DFT results

When Sr₂Pb (P-62m) is calculated with r²SCAN, the volume is 39.5 Å³/atom. When Sr2Pb (Pnma) is measured, the volume is 38.47 Å³/atom (diffraction).

When ZnBeTe₂ (Pca2₁) is calculated with r²SCAN, the volume is 25.4 Å³/atom.

When TlSrSb₃Si₂O₁₃ (P-31m) is calculated with rev-vdW-DF2, the volume is 15.6 Å³/atom.

We ran r²SCAN on Al₂SiO₅ (I4₁/amd) and found that its volume is 9.9 Å³/atom. When Al2SiO5 (P-1) is measured, the volume is 9.14 Å³/atom (diffraction).